Relaxed structures from a DFT study of Li on Zr's site in ZrO2 (Pca21)

They can include metastable forms and reference structures, such as a clean host or a free molecule. Learned potentials proposed many of the starting structures, and made any amorphous part.

A periodic cell (LiO64Zr31, charge +1), relaxed in r2SCAN with forces of up to 0.31 eV/Å left:
96
Lattice="10.5722 0 0 5.2861 -10.1442 0 5.2861 0 -10.1948" pbc="T T T"
Li 10.648 -9.316 -10.167
Zr 18.55 -6.205 -10.089
Zr 15.989 -3.855 -10.132
O 19.844 -9.999 -8.895
O 14.612 -9.896 -8.905
O 11.952 -5.162 -8.928
O 14.628 -5.089 -8.88
O 9.315 -4.793 -8.883
O 6.672 -0.238 -8.861
O 11.944 -0.159 -8.94
O 17.313 -5.217 -8.83
O 16.533 -7.857 -8.468
O 13.186 -7.351 -8.471
O 8.813 -7.292 -8.473
O 11.281 -2.857 -8.377
O 13.948 -2.293 -8.423
O 11.722 -7.676 -8.315
O 5.968 -2.912 -8.301
O 8.62 -2.114 -8.329
Zr 18.379 -8.981 -7.724
Zr 10.428 -1.188 -7.663
Zr 5.074 -1.149 -7.694
Zr 13.038 -9.219 -7.551
Zr 10.359 -6.117 -7.609
Zr 13.057 -3.893 -7.604
Zr 7.781 -3.785 -7.589
Zr 15.813 -6.198 -7.525
O 9.138 -9.939 -6.361
O 11.825 -0.183 -6.412
O 14.461 -10.041 -6.34
O 11.793 -5.275 -6.317
O 6.501 -5.21 -6.308
O 9.139 -4.896 -6.336
O 14.436 -4.906 -6.331
O 6.469 -0.216 -6.33
O 17.76 -7.872 -6.001
O 15.068 -7.34 -5.962
O 9.872 -7.285 -5.884
O 7.228 -2.876 -5.757
O 12.507 -2.889 -5.823
O 4.557 -2.188 -5.842
O 9.882 -2.235 -5.832
O 12.533 -8.032 -5.713
Zr 16.044 -8.984 -5.162
Zr 10.73 -8.944 -5.058
Zr 8.101 -6.304 -5.066
Zr 13.372 -6.296 -5.05
Zr 5.415 -3.835 -5.058
Zr 13.393 -1.2 -5.109
Zr 10.754 -3.871 -5.021
Zr 8.12 -1.214 -5.028
O 11.993 -0.189 -3.876
O 9.344 -9.983 -3.81
O 14.682 -9.945 -3.837
O 6.74 -5.241 -3.803
O 9.376 -4.914 -3.788
O 14.663 -4.889 -3.785
O 6.72 -0.2 -3.797
O 12.029 -5.284 -3.745
O 6.11 -7.896 -3.522
O 8.685 -7.316 -3.319
O 5.999 -2.854 -3.267
O 3.355 -2.227 -3.276
O 8.693 -2.204 -3.286
O 11.285 -7.948 -3.229
O 14.027 -7.294 -3.246
O 11.315 -2.893 -3.222
Zr 7.725 -9.033 -2.6
Zr 13.091 -8.981 -2.557
Zr 5.239 -6.281 -2.62
Zr 7.769 -3.835 -2.559
Zr 10.397 -6.264 -2.517
Zr 13.066 -3.906 -2.483
Zr 5.116 -1.17 -2.533
Zr 10.435 -1.137 -2.494
O 14.344 -10.066 -1.35
O 9.131 -9.909 -1.261
O 6.49 -5.154 -1.289
O 1.322 -0.245 -1.33
O 6.455 -0.144 -1.266
O 11.717 -5.273 -1.181
O 3.868 -5.131 -1.219
O 9.125 -4.814 -1.248
O 6.936 -7.715 -0.99
O 5.451 -7.584 -0.894
O 12.571 -7.917 -0.724
O 9.655 -7.286 -0.703
O 7.187 -2.827 -0.749
O 4.509 -2.194 -0.743
O 9.893 -2.185 -0.693
O 1.957 -2.95 -0.638
Zr 7.992 -6.101 -0.083
Zr 10.711 -8.938 -0.032
Zr 5.426 -3.831 -0.003
Zr 2.735 -1.13 -0.021
Zr 8.092 -1.14 -0.01

A periodic cell (LiO128Zr63, charge +1), relaxed in r2SCAN:
192
Lattice="0 10.1442 10.1948 0 10.1442 -10.1948 -10.5722 10.1442 0" pbc="T T T"
O -1.279 10.309 -8.915
O -3.884 15.071 -8.891
O -6.499 15.417 -8.918
O -9.175 20.062 -8.875
O -1.744 13.004 -8.466
O -7.226 18.115 -8.354
Zr -0.198 8.983 -7.713
Zr -2.745 11.307 -7.707
Zr -8.096 16.409 -7.654
Zr -5.458 14.041 -7.645
O -1.41 10.349 -6.367
O -4.071 15.045 -6.364
O -6.728 15.381 -6.367
O -9.382 20.072 -6.346
O -6.705 20.408 -6.318
O -0.731 7.951 -5.852
O -3.339 12.352 -5.857
O -0.698 13.037 -5.892
O -5.991 13.014 -5.85
O -8.629 17.39 -5.803
O -3.362 17.426 -5.827
O -5.997 18.069 -5.818
O -8.624 22.424 -5.76
Zr -2.469 8.969 -5.11
Zr -5.106 11.33 -5.126
Zr -7.778 14.002 -5.11
Zr -2.491 14.033 -5.1
Zr -10.426 16.421 -5.128
Zr -5.132 16.389 -5.091
Zr -7.773 19.064 -5.05
Zr -10.418 21.501 -5.086
O -1.188 5.279 -3.799
O -3.866 9.968 -3.833
O -6.516 10.334 -3.847
O -1.225 10.332 -3.822
O -9.133 15.045 -3.837
O -3.863 15.025 -3.806
O -6.506 15.401 -3.815
O -1.214 15.396 -3.827
O -9.149 20.113 -3.817
O -3.849 20.105 -3.829
O -6.485 20.486 -3.807
O -9.139 25.18 -3.82
O -1.938 7.943 -3.283
O -4.585 12.349 -3.292
O -7.21 13.017 -3.293
O -1.931 13.009 -3.312
O -9.851 17.444 -3.312
O -4.587 17.414 -3.275
O -7.206 18.129 -3.254
O -1.925 18.074 -3.323
O -9.874 22.494 -3.265
O -7.198 23.171 -3.299
Zr -0.047 3.864 -2.635
Zr -5.46 8.975 -2.564
Zr -0.173 8.978 -2.571
Zr -8.14 11.264 -2.619
Zr -2.822 11.337 -2.562
Zr -5.477 14.025 -2.552
Zr -0.171 14.05 -2.55
Zr -8.102 16.448 -2.589
Zr -2.815 16.421 -2.552
Zr -8.09 21.485 -2.568
Zr -2.769 6.238 -2.513
Zr -5.423 19.126 -2.539
O -4.083 9.962 -1.28
O -1.45 10.34 -1.285
O -6.715 10.389 -1.279
O -9.365 15.148 -1.316
O -1.452 15.403 -1.274
O -6.717 15.484 -1.281
O -9.375 20.119 -1.288
O -4.095 20.164 -1.279
O -6.725 20.493 -1.278
O -9.368 25.176 -1.274
O -1.416 5.021 -1.234
O -4.114 15.02 -1.241
O -8.94 12.582 -0.983
O -10.416 12.732 -0.881
O -0.763 7.938 -0.774
O -3.443 12.372 -0.753
O -5.963 23.18 -0.753
O -3.337 7.246 -0.702
O -6.007 7.996 -0.736
O -6.218 13.009 -0.703
O -0.754 13.023 -0.745
O -3.378 17.418 -0.737
O -8.662 17.456 -0.748
O -5.988 18.123 -0.712
O -0.705 18.082 -0.726
O -8.638 22.497 -0.742
O -3.217 22.51 -0.749
O -8.621 27.531 -0.704
Zr -7.859 14.204 -0.104
Zr -5.167 6.301 -0.019
Zr -7.832 9.008 -0.033
Zr -2.516 8.994 -0.017
Li -10.494 10.967 -0.01
Zr -5.172 11.347 -0.029
Zr -2.501 14.046 -0.01
Zr -5.117 16.425 0.009
Zr -10.436 16.454 -0.009
Zr -7.768 19.126 -0.027
Zr -2.465 19.144 -0.021
Zr -10.42 21.488 -0.03
Zr -5.114 21.495 -0.009
Zr -7.764 24.19 -0.016
Zr -10.41 26.548 0.005
Zr -2.597 3.935 0.098
O -1.24 10.354 1.243
O -9.191 15.145 1.242
O -9.149 20.114 1.243
O -1.274 5.345 1.285
O -3.904 10.003 1.262
O -6.544 10.363 1.297
O -3.835 15.06 1.307
O -6.527 15.254 1.283
O -1.21 15.388 1.279
O -3.884 20.104 1.265
O -6.486 20.489 1.258
O -9.131 25.16 1.276
O -7.933 12.973 1.728
O -4.464 22.561 1.745
O -4.585 7.289 1.811
O -1.963 8.006 1.814
O -4.731 12.388 1.797
O -9.388 12.643 1.848
O -1.982 13.024 1.808
O -4.599 17.383 1.847
O -9.878 17.45 1.809
O -7.208 18.084 1.799
O -1.938 18.072 1.796
O -9.874 22.485 1.792
O -7.175 23.155 1.777
O -9.874 27.529 1.838
Zr -0.176 8.995 2.511
Zr -2.842 11.344 2.534
Zr -0.163 14.031 2.537
Zr -5.429 19.121 2.525
Zr -8.085 21.477 2.498
Zr -0.207 4.035 2.563
Zr -2.825 6.327 2.562
Zr -5.462 8.951 2.552
Zr -8.099 11.083 2.631
Zr -5.344 14.126 2.632
Zr -8.094 16.433 2.561
Zr -2.775 16.426 2.561
O -1.425 5.284 3.824
O -4.087 9.984 3.823
O -1.45 10.349 3.781
O -9.347 15.05 3.829
O -6.698 15.417 3.823
O -1.439 15.396 3.842
O -9.342 20.096 3.774
O -4.043 20.115 3.799
O -6.696 20.48 3.794
O -9.378 25.176 3.82
O -4.056 15.056 3.876
O -0.706 7.967 4.338
O -3.388 12.386 4.331
O -6.053 12.984 4.259
O -0.729 13.022 4.341
O -8.631 22.489 4.271
O -8.633 17.414 4.363
O -3.357 17.425 4.378
O -5.983 18.115 4.364
Zr -10.405 21.461 5.016
Zr -2.467 8.97 5.086
Zr -5.122 11.338 5.104
Zr -7.778 14.021 5.088
Zr -2.451 14.028 5.132
Zr -10.412 16.441 5.13
Zr -5.12 16.449 5.138
Zr -7.754 19.116 5.058
O -1.198 10.339 6.323
O -9.155 20.098 6.302
O -3.822 15.048 6.408
O -6.49 15.396 6.367
O -9.781 22.507 6.712
O -4.539 12.374 6.875
O -1.841 13.011 6.933
O -9.86 17.415 6.928
O -7.206 18.095 6.89
O -4.559 17.409 6.957
Zr -2.758 11.315 7.623
Zr -5.433 14.046 7.632
Zr -8.097 16.413 7.644
Zr -0.155 9.006 7.673
O -1.502 10.224 8.825
O -9.256 20.051 8.842
O -4.101 15.056 8.949
O -6.718 15.413 8.916

A periodic cell (LiO64Zr31, charge +3), relaxed in r2SCAN with forces of up to 0.52 eV/Å left:
96
Lattice="10.5722 0 0 5.2861 -10.1442 0 5.2861 0 -10.1948" pbc="T T T"
Li 10.617 -9.402 -10.18
Zr 10.713 -3.838 -10.193
Zr 18.53 -6.211 -10.074
Zr 15.99 -3.842 -10.13
O 19.829 -9.998 -8.888
O 14.614 -9.885 -8.899
O 11.947 -5.17 -8.923
O 14.623 -5.088 -8.871
O 9.306 -4.785 -8.881
O 6.669 -0.243 -8.859
O 11.941 -0.152 -8.935
O 17.303 -5.199 -8.827
O 16.555 -7.84 -8.469
O 13.117 -7.395 -8.539
O 8.815 -7.293 -8.478
O 11.292 -2.847 -8.392
O 13.953 -2.296 -8.431
O 11.696 -7.696 -8.328
O 5.973 -2.895 -8.305
O 8.629 -2.109 -8.337
Zr 18.374 -8.973 -7.715
Zr 10.432 -1.18 -7.66
Zr 5.068 -1.141 -7.691
Zr 10.349 -6.105 -7.611
Zr 13.054 -3.893 -7.602
Zr 7.787 -3.776 -7.59
Zr 13.039 -9.232 -7.543
Zr 15.82 -6.196 -7.516
O 9.137 -9.931 -6.356
O 11.819 -0.17 -6.405
O 14.46 -10.041 -6.328
O 11.791 -5.272 -6.315
O 6.51 -5.207 -6.307
O 9.146 -4.884 -6.333
O 14.435 -4.906 -6.326
O 6.471 -0.222 -6.326
O 17.738 -7.865 -5.965
O 15.052 -7.348 -5.965
O 9.852 -7.286 -5.892
O 4.541 -2.19 -5.854
O 12.508 -8.012 -5.756
O 7.217 -2.871 -5.76
O 12.487 -2.878 -5.838
O 9.872 -2.239 -5.838
Zr 16.035 -8.983 -5.152
Zr 10.726 -8.946 -5.066
Zr 8.109 -6.29 -5.071
Zr 13.361 -6.287 -5.062
Zr 5.412 -3.827 -5.07
Zr 13.381 -1.196 -5.121
Zr 10.75 -3.873 -5.026
Zr 8.114 -1.215 -5.024
O 11.988 -0.194 -3.876
O 9.339 -9.988 -3.809
O 14.673 -9.937 -3.826
O 6.721 -5.25 -3.808
O 9.37 -4.915 -3.785
O 14.655 -4.877 -3.785
O 6.714 -0.197 -3.795
O 12.026 -5.282 -3.743
O 6.089 -7.908 -3.446
O 8.671 -7.319 -3.309
O 14.037 -7.296 -3.256
O 6.005 -2.852 -3.276
O 3.363 -2.242 -3.299
O 8.707 -2.209 -3.287
O 11.287 -7.94 -3.247
O 11.331 -2.885 -3.219
Zr 7.754 -9.065 -2.608
Zr 5.216 -6.236 -2.63
Zr 7.77 -3.837 -2.566
Zr 13.084 -8.985 -2.549
Zr 10.402 -6.262 -2.513
Zr 13.068 -3.916 -2.479
Zr 5.126 -1.169 -2.529
Zr 10.436 -1.125 -2.489
O 14.357 -10.046 -1.335
O 9.15 -9.915 -1.26
O 6.504 -5.181 -1.291
O 9.146 -4.785 -1.254
O 1.336 -0.248 -1.331
O 6.465 -0.149 -1.264
O 11.725 -5.261 -1.185
O 3.877 -5.167 -1.214
O 7.009 -7.755 -0.941
O 5.584 -7.657 -0.873
O 7.183 -2.834 -0.757
O 4.5 -2.215 -0.763
O 12.561 -7.91 -0.737
O 9.667 -7.27 -0.696
O 9.889 -2.172 -0.696
O 1.95 -2.941 -0.645
Zr 8.029 -6.055 -0.08
Zr 10.719 -8.93 -0.026
Zr 2.746 -1.126 -0.017
Zr 8.085 -1.138 -0.005

A periodic cell (LiO64Zr31, atomic moments summing to 0.9 μB), relaxed in r2SCAN with forces of up to 0.15 eV/Å left:
96
Lattice="10.5722 0 0 5.2861 -10.1442 0 5.2861 0 -10.1948" pbc="T T T"
Zr 10.716 -3.884 -10.184
Zr 16.009 -3.821 -10.176
Li 10.659 -9.469 -10.114
Zr 18.502 -6.2 -10.081
Zr 13.433 -6.1 -10.147
O 14.619 -9.943 -8.97
O 11.938 -0.18 -8.953
O 19.83 -9.989 -8.92
O 11.974 -5.255 -8.89
O 17.229 -5.22 -8.864
O 9.308 -4.853 -8.915
O 14.623 -4.867 -8.897
O 6.703 -0.232 -8.907
O 16.591 -7.904 -8.428
O 13.921 -7.258 -8.406
O 8.657 -7.245 -8.412
O 11.26 -2.884 -8.383
O 8.632 -2.167 -8.358
O 13.909 -2.215 -8.373
O 5.978 -2.867 -8.343
O 11.287 -7.938 -8.073
Zr 12.985 -8.959 -7.683
Zr 18.37 -8.988 -7.718
Zr 10.387 -1.166 -7.682
Zr 5.107 -1.113 -7.707
Zr 15.675 -6.266 -7.609
Zr 10.397 -6.25 -7.602
Zr 13.026 -3.859 -7.612
Zr 7.766 -3.837 -7.615
O 9.165 -9.922 -6.375
O 14.454 -9.941 -6.41
O 6.479 -5.242 -6.353
O 14.406 -4.884 -6.351
O 6.511 -0.193 -6.367
O 11.816 -0.192 -6.427
O 11.774 -5.257 -6.31
O 9.116 -4.873 -6.336
O 7.218 -7.942 -5.873
O 15.152 -7.239 -5.806
O 7.219 -2.869 -5.794
O 12.487 -2.882 -5.808
O 4.565 -2.174 -5.843
O 9.869 -2.183 -5.833
O 12.561 -7.99 -5.697
O 9.86 -7.229 -5.741
Zr 16.023 -8.975 -5.167
Zr 10.753 -8.948 -5.113
Zr 8.078 -6.274 -5.092
Zr 13.363 -6.25 -5.055
Zr 10.713 -3.87 -5.056
Zr 5.436 -3.849 -5.124
Zr 8.103 -1.15 -5.122
Zr 13.389 -1.189 -5.147
O 14.645 -9.934 -3.868
O 11.975 -0.192 -3.907
O 9.332 -9.961 -3.839
O 12.008 -5.259 -3.768
O 6.705 -5.239 -3.822
O 9.345 -4.896 -3.794
O 14.647 -4.847 -3.806
O 6.698 -0.202 -3.827
O 6.032 -7.951 -3.33
O 5.987 -2.877 -3.276
O 3.333 -2.195 -3.289
O 8.655 -2.194 -3.31
O 11.267 -7.952 -3.242
O 8.603 -7.274 -3.236
O 13.994 -7.254 -3.2
O 11.291 -2.895 -3.218
Zr 5.206 -6.207 -2.656
Zr 7.76 -9.069 -2.642
Zr 13.066 -8.971 -2.574
Zr 7.769 -3.836 -2.554
Zr 5.115 -1.188 -2.562
Zr 10.38 -6.266 -2.547
Zr 13.048 -3.886 -2.507
Zr 10.409 -1.125 -2.533
O 14.351 -10.036 -1.363
O 1.335 -0.28 -1.372
O 9.142 -9.914 -1.287
O 6.513 -5.254 -1.263
O 6.459 -0.161 -1.283
O 11.728 -5.265 -1.224
O 3.885 -5.174 -1.239
O 9.152 -4.817 -1.25
O 5.643 -7.74 -0.795
O 4.536 -2.241 -0.779
O 6.998 -7.851 -0.724
O 12.588 -7.935 -0.718
O 9.754 -7.268 -0.728
O 1.981 -2.958 -0.661
O 7.206 -2.872 -0.731
O 9.882 -2.155 -0.71
Zr 10.719 -8.953 -0.022
Zr 2.756 -1.137 -0.024
Zr 8.085 -1.139 -0.015

A periodic cell (LiO64Zr31, charge +2, atomic moments summing to 0.9 μB), relaxed in r2SCAN with forces of up to 0.40 eV/Å left:
96
Lattice="10.5722 0 0 5.2861 -10.1442 0 5.2861 0 -10.1948" pbc="T T T"
Li 10.621 -9.51 -10.176
Zr 10.722 -3.839 -10.19
Zr 18.53 -6.202 -10.085
Zr 16.007 -3.832 -10.133
O 19.832 -9.999 -8.887
O 14.614 -9.888 -8.906
O 11.959 -5.165 -8.922
O 14.625 -5.08 -8.874
O 9.311 -4.79 -8.891
O 6.666 -0.252 -8.868
O 11.944 -0.152 -8.936
O 17.304 -5.207 -8.831
O 13.087 -7.424 -8.591
O 16.545 -7.845 -8.464
O 8.813 -7.296 -8.489
O 11.672 -7.7 -8.364
O 11.274 -2.853 -8.382
O 13.94 -2.286 -8.425
O 5.966 -2.913 -8.292
O 8.622 -2.104 -8.328
Zr 18.375 -8.975 -7.711
Zr 5.067 -1.15 -7.694
Zr 10.429 -1.179 -7.654
Zr 13.033 -9.231 -7.557
Zr 10.352 -6.105 -7.614
Zr 13.047 -3.878 -7.597
Zr 7.786 -3.776 -7.596
Zr 15.824 -6.19 -7.516
O 9.139 -9.93 -6.359
O 11.817 -0.168 -6.404
O 14.461 -10.026 -6.334
O 11.788 -5.269 -6.318
O 6.512 -5.209 -6.311
O 9.144 -4.887 -6.341
O 14.43 -4.904 -6.335
O 6.472 -0.22 -6.335
O 15.059 -7.333 -5.96
O 17.747 -7.872 -5.948
O 9.857 -7.28 -5.885
O 12.514 -8.013 -5.762
O 7.231 -2.878 -5.753
O 12.496 -2.882 -5.825
O 4.547 -2.18 -5.847
O 9.88 -2.225 -5.822
Zr 16.031 -8.976 -5.143
Zr 10.733 -8.941 -5.074
Zr 8.11 -6.29 -5.067
Zr 13.348 -6.29 -5.065
Zr 5.419 -3.82 -5.087
Zr 13.384 -1.199 -5.119
Zr 10.748 -3.864 -5.02
Zr 8.121 -1.206 -5.034
O 11.988 -0.189 -3.881
O 9.339 -9.976 -3.816
O 14.67 -9.94 -3.827
O 6.714 -5.243 -3.818
O 9.367 -4.914 -3.79
O 14.655 -4.869 -3.799
O 6.713 -0.194 -3.8
O 12.025 -5.275 -3.747
O 6.061 -7.917 -3.4
O 11.283 -7.935 -3.253
O 8.65 -7.304 -3.284
O 5.997 -2.86 -3.273
O 3.351 -2.215 -3.278
O 8.689 -2.198 -3.278
O 14.02 -7.279 -3.248
O 11.313 -2.891 -3.212
Zr 5.199 -6.209 -2.667
Zr 7.765 -9.074 -2.626
Zr 13.082 -8.979 -2.558
Zr 7.765 -3.833 -2.573
Zr 10.403 -6.261 -2.521
Zr 13.055 -3.89 -2.489
Zr 5.12 -1.173 -2.537
Zr 10.436 -1.129 -2.497
O 14.365 -10.032 -1.33
O 9.151 -9.904 -1.264
O 6.505 -5.215 -1.291
O 9.158 -4.766 -1.256
O 1.338 -0.25 -1.336
O 6.466 -0.149 -1.268
O 11.727 -5.264 -1.188
O 3.889 -5.17 -1.225
O 6.996 -7.792 -0.877
O 5.624 -7.736 -0.813
O 7.195 -2.849 -0.753
O 4.518 -2.207 -0.754
O 12.566 -7.914 -0.733
O 9.669 -7.261 -0.689
O 9.909 -2.148 -0.675
O 1.97 -2.952 -0.633
Zr 8.054 -6.022 -0.078
Zr 10.718 -8.934 -0.027
Zr 2.752 -1.125 -0.021
Zr 8.085 -1.139 -0.009

A periodic cell (LiO128Zr63, charge +2, atomic moments summing to 0.9 μB), relaxed in r2SCAN with forces of up to 0.12 eV/Å left:
192
Lattice="0 10.1442 10.1948 0 10.1442 -10.1948 -10.5722 10.1442 0" pbc="T T T"
O -1.281 10.294 -8.902
O -3.897 15.072 -8.876
O -6.503 15.408 -8.913
O -9.177 20.035 -8.873
O -1.739 12.996 -8.482
O -7.221 18.108 -8.351
Zr -0.201 8.969 -7.7
Zr -2.742 11.302 -7.704
Zr -8.092 16.4 -7.657
Zr -5.459 14.037 -7.635
O -1.411 10.345 -6.359
O -4.071 15.041 -6.354
O -6.721 15.382 -6.364
O -9.384 20.06 -6.337
O -6.71 20.402 -6.314
O -3.345 12.349 -5.859
O -0.709 13.031 -5.894
O -0.735 7.949 -5.847
O -5.995 13.013 -5.832
O -8.626 17.383 -5.796
O -3.364 17.424 -5.817
O -5.996 18.069 -5.809
O -8.636 22.431 -5.792
Zr -2.474 8.968 -5.103
Zr -5.096 11.327 -5.128
Zr -7.766 14.006 -5.109
Zr -2.495 14.027 -5.093
Zr -10.418 16.424 -5.147
Zr -5.132 16.388 -5.084
Zr -10.421 21.496 -5.083
Zr -7.771 19.06 -5.044
O -1.193 5.292 -3.804
O -3.869 9.964 -3.827
O -6.517 10.333 -3.844
O -1.225 10.327 -3.814
O -9.153 15.035 -3.848
O -3.868 15.017 -3.799
O -6.516 15.387 -3.814
O -1.216 15.388 -3.82
O -9.149 20.107 -3.81
O -3.85 20.1 -3.823
O -6.485 20.475 -3.803
O -9.137 25.177 -3.815
O -1.94 7.94 -3.273
O -4.589 12.34 -3.283
O -1.932 13.003 -3.304
O -9.853 17.427 -3.304
O -4.588 17.405 -3.263
O -1.923 18.073 -3.311
O -9.868 22.491 -3.272
O -7.193 23.157 -3.306
O -7.234 13.02 -3.25
O -7.205 18.118 -3.244
Zr -0.082 3.923 -2.679
Zr -5.45 8.969 -2.557
Zr -0.174 8.971 -2.566
Zr -8.095 11.218 -2.641
Zr -2.816 11.329 -2.551
Zr -8.105 16.445 -2.598
Zr -2.809 16.41 -2.551
Zr -8.09 21.477 -2.56
Zr -2.78 6.244 -2.502
Zr -5.464 14.022 -2.547
Zr -0.167 14.042 -2.542
Zr -5.42 19.12 -2.532
O -4.074 9.953 -1.273
O -1.441 10.327 -1.276
O -6.699 10.389 -1.278
O -9.349 15.076 -1.315
O -1.444 15.402 -1.267
O -6.68 15.522 -1.289
O -9.371 20.1 -1.277
O -4.086 20.159 -1.276
O -6.724 20.487 -1.272
O -9.365 25.169 -1.269
O -1.393 4.968 -1.23
O -4.098 15.013 -1.236
O -8.853 12.507 -0.874
O -0.761 7.912 -0.772
O -10.215 12.561 -0.8
O -3.333 7.233 -0.692
O -6 7.991 -0.733
O -3.434 12.362 -0.745
O -6.196 13.031 -0.678
O -0.749 13.014 -0.737
O -8.651 17.416 -0.739
O -3.366 17.417 -0.735
O -5.977 18.134 -0.693
O -0.693 18.094 -0.714
O -8.639 22.487 -0.736
O -3.225 22.507 -0.746
O -5.966 23.172 -0.746
O -8.614 27.52 -0.689
Zr -7.793 14.273 -0.099
Zr -5.173 6.294 -0.008
Zr -7.817 8.994 -0.028
Zr -2.511 8.986 -0.007
Li -10.504 10.761 -0.01
Zr -5.161 11.344 -0.02
Zr -2.492 14.04 -0.001
Zr -10.428 16.44 0.003
Zr -5.089 16.438 0.011
Zr -7.766 19.116 -0.02
Zr -2.463 19.146 -0.017
Zr -10.415 21.479 -0.018
Zr -5.118 21.486 -0.003
Zr -7.767 24.181 -0.009
Zr -10.409 26.544 0.01
Zr -2.625 3.928 0.113
O -1.281 5.341 1.288
O -3.902 9.998 1.266
O -1.237 10.347 1.252
O -6.541 10.359 1.303
O -9.183 15.128 1.251
O -3.827 15.059 1.314
O -6.521 15.248 1.293
O -1.205 15.38 1.284
O -9.145 20.108 1.255
O -3.884 20.103 1.268
O -6.492 20.486 1.266
O -9.134 25.152 1.278
O -8.033 12.884 1.605
O -4.461 22.561 1.747
O -4.585 7.287 1.817
O -1.962 8.006 1.826
O -4.72 12.384 1.8
O -9.457 12.609 1.828
O -1.975 13.02 1.825
O -9.881 17.44 1.81
O -7.21 18.077 1.808
O -1.937 18.065 1.793
O -9.871 22.475 1.814
O -7.181 23.152 1.799
O -4.594 17.381 1.853
O -9.876 27.514 1.856
Zr -0.173 8.992 2.523
Zr -2.838 11.336 2.538
Zr -0.16 14.026 2.544
Zr -5.429 19.118 2.528
Zr -8.087 21.471 2.518
Zr -0.218 4.041 2.576
Zr -2.829 6.33 2.571
Zr -5.46 8.949 2.558
Zr -8.108 11.063 2.637
Zr -5.324 14.117 2.641
Zr -8.097 16.431 2.576
Zr -2.769 16.425 2.568
O -1.43 5.283 3.833
O -4.085 9.982 3.829
O -1.441 10.356 3.795
O -9.352 15.046 3.837
O -6.698 15.403 3.826
O -1.433 15.39 3.845
O -9.345 20.098 3.785
O -4.04 20.11 3.801
O -6.693 20.475 3.803
O -9.364 25.166 3.819
O -4.051 15.051 3.888
O -6.065 12.966 4.239
O -0.705 7.965 4.348
O -3.39 12.387 4.333
O -8.63 22.473 4.332
O -0.715 13.033 4.383
O -8.637 17.41 4.366
O -3.356 17.421 4.388
O -5.985 18.106 4.366
Zr -10.408 21.461 5.043
Zr -2.466 8.968 5.093
Zr -5.125 11.33 5.109
Zr -7.78 14.015 5.094
Zr -2.462 14.023 5.132
Zr -10.416 16.436 5.141
Zr -5.12 16.444 5.144
Zr -7.752 19.105 5.057
O -1.202 10.338 6.336
O -9.155 20.09 6.298
O -3.821 15.045 6.418
O -6.488 15.389 6.373
O -9.815 22.488 6.834
O -4.537 12.37 6.873
O -9.857 17.41 6.936
O -7.202 18.094 6.897
O -1.843 13.019 6.953
O -4.555 17.402 6.966
Zr -2.764 11.308 7.629
Zr -5.434 14.039 7.64
Zr -0.153 8.997 7.673
Zr -8.095 16.408 7.653
O -1.483 10.242 8.841
O -9.233 20.033 8.837
O -6.718 15.404 8.922
O -4.102 15.054 8.959

A periodic cell (LiO64Zr31, charge +2, net moment 1 μB), relaxed in HSE06:
96
Lattice="10.5722 0 0 5.2861 -10.1442 0 5.2861 0 -10.1948" pbc="T T T"
Li 10.62 -9.555 -10.176
Zr 10.728 -3.834 -10.175
Zr 13.364 -1.147 -10.19
Zr 18.517 -6.199 -10.073
Zr 16.006 -3.824 -10.128
O 19.83 -10.021 -8.883
O 14.618 -9.897 -8.901
O 11.977 -5.142 -8.921
O 14.649 -5.089 -8.882
O 9.327 -4.809 -8.892
O 6.677 -0.249 -8.865
O 11.95 -0.132 -8.935
O 17.315 -5.189 -8.825
O 16.542 -7.829 -8.471
O 13.103 -7.4 -8.55
O 8.801 -7.296 -8.484
O 11.287 -2.826 -8.406
O 13.95 -2.308 -8.438
O 8.64 -2.128 -8.356
O 11.703 -7.669 -8.325
O 5.978 -2.894 -8.312
Zr 18.373 -8.976 -7.699
Zr 5.065 -1.156 -7.686
Zr 13.025 -9.221 -7.554
Zr 10.348 -6.116 -7.596
Zr 13.046 -3.872 -7.588
Zr 7.788 -3.768 -7.591
Zr 10.422 -1.178 -7.648
Zr 15.828 -6.186 -7.503
O 9.12 -9.945 -6.354
O 11.794 -0.147 -6.405
O 14.44 -10.035 -6.334
O 11.771 -5.252 -6.315
O 6.504 -5.19 -6.307
O 9.127 -4.899 -6.34
O 14.42 -4.914 -6.342
O 6.45 -0.194 -6.337
O 17.743 -7.86 -5.957
O 9.85 -7.287 -5.886
O 15.069 -7.332 -5.95
O 4.536 -2.195 -5.861
O 12.483 -2.864 -5.839
O 7.213 -2.848 -5.782
O 9.866 -2.241 -5.843
O 12.516 -8.005 -5.747
Zr 16.032 -8.963 -5.126
Zr 10.738 -8.936 -5.064
Zr 8.112 -6.298 -5.057
Zr 13.353 -6.293 -5.062
Zr 5.425 -3.811 -5.083
Zr 13.385 -1.201 -5.112
Zr 10.746 -3.862 -5.016
Zr 8.123 -1.208 -5.026
O 12.004 -0.173 -3.889
O 9.35 -9.987 -3.81
O 14.683 -9.96 -3.827
O 6.727 -5.228 -3.814
O 9.382 -4.934 -3.792
O 14.669 -4.878 -3.809
O 6.725 -0.183 -3.8
O 12.042 -5.261 -3.749
O 6.077 -7.903 -3.402
O 11.286 -7.927 -3.255
O 8.661 -7.317 -3.289
O 14.031 -7.293 -3.26
O 6.006 -2.846 -3.289
O 3.36 -2.228 -3.292
O 8.7 -2.224 -3.303
O 11.321 -2.879 -3.231
Zr 5.196 -6.2 -2.679
Zr 7.775 -9.083 -2.631
Zr 13.073 -8.978 -2.552
Zr 7.764 -3.829 -2.564
Zr 10.404 -6.265 -2.513
Zr 13.048 -3.885 -2.484
Zr 5.119 -1.18 -2.527
Zr 10.429 -1.141 -2.491
O 1.339 -0.261 -1.351
O 14.332 -10.064 -1.344
O 9.139 -9.921 -1.259
O 6.499 -5.222 -1.284
O 9.145 -4.778 -1.259
O 6.448 -0.137 -1.264
O 11.713 -5.251 -1.185
O 3.875 -5.188 -1.233
O 6.974 -7.79 -0.858
O 5.668 -7.76 -0.799
O 7.182 -2.841 -0.773
O 4.507 -2.227 -0.772
O 12.559 -7.897 -0.744
O 9.666 -7.269 -0.699
O 1.957 -2.939 -0.654
O 9.894 -2.161 -0.692
Zr 8.065 -6.021 -0.06
Zr 10.718 -8.93 -0.015
Zr 2.752 -1.134 -0.015
